UCoAl4 (P-62m): calculated and measured properties

Volume. Calculations give 15.97 Å³/atom with GGA-PBEsol, 16.45 Å³/atom with MACE-MPA-0 (machine-learned potential) and 16.46 Å³/atom with r²SCAN. Experiment gives 16.61 Å³/atom (293 K, diffraction).

Lattice constant c. Calculations give 4.06 Å with GGA-PBEsol. Experiment gives 4.114 Å (293 K, diffraction).

Lattice constant a. Calculations give 9.043 Å with GGA-PBEsol. Experiment gives 9.161 Å (293 K, diffraction).